Calculated properties

We ran PBEsol on RuPd₂Co₃Si₃ in Amm2 and found that its lattice constant a is 3.656 Å, its lattice constant b is 10.02 Å, its lattice constant c is 5.938 Å, its density is 8.778 g/cm³, its mean distance to the nearest neighbour is 2.308 Å and its shortest distance from Ru to its first shell of neighbours is 2.381 Å.
When CsCl-type RuGa is calculated with PBEsol, the lattice constant a is 2.991 Å, the density is 10.60 g/cm³ and the mean distance to the nearest neighbour is 2.590 Å. Experiment gives it a = 3.01 Å (diffraction).
When La₂Zn₁₇ in R-3m (+2.25% uniaxial deformation along [1-100]) is calculated with PBE, the lattice constant a is 9.273 Å, the lattice constant c is 13.29 Å, the density is 7.096 g/cm³, the mean distance to the nearest neighbour is 2.669 Å, the shortest distance from La to its first shell of neighbours is 3.171 Å and the longest distance from La to its first shell of neighbours is 3.523 Å. Measurements on unstrained La2Zn17 (R-3m) find a = 9.132, c = 13.334 Å (diffraction).
When Sr₃AgVO₆ in R-3c is calculated with PBE+U, the lattice constant a is 9.613 Å and the lattice constant c is 11.86 Å.
We ran PBE on ZrTa3C4 in Pmmm and found that its lattice constant a is 3.198 Å, its lattice constant b is 4.521 Å, its lattice constant c is 6.410 Å, its density is 12.22 g/cm³ and its mean distance to the nearest neighbour is 2.245 Å.
We ran PBEsol on Sc3In2N5 in I4/mmm and found that its lattice constant a is 3.213 Å, its lattice constant c is 22.80 Å, its density is 6.133 g/cm³, its mean distance to the nearest neighbour is 2.232 Å, its shortest distance from N to its first shell of neighbours is 2.185 Å and its longest distance from N to its first shell of neighbours is 2.354 Å.
When ordered Ru₂Ge₀.₅Si₀.₅ in P-6m2 (at 6 GPa) is calculated with PBEsol, the lattice constant a is 4.172 Å, the lattice constant c is 5.207 Å, the density is 10.68 g/cm³ and the mean distance to the nearest neighbour is 2.461 Å.
When ordered Sn₀.₂₅Si₀.₇₅C in P-43m (+1% uniaxial deformation along [111]) is calculated with PBEsol, the lattice constant a is 4.534 Å, the density is 4.472 g/cm³, the mean distance to the nearest neighbour is 1.940 Å, the shortest distance from Sn to its first shell of neighbours is 2.107 Å, the longest distance from Sn to its first shell of neighbours is 2.114 Å and the mean transverse strain is -0.130 %.